| compound | space group | theory | volume [Å³ per atom] | lab value |
|---|---|---|---|---|
| hcp Cd | P63/mmc | r²SCAN+SOC | 22.0 | volume = 21.59 Å³/atom (diffraction) |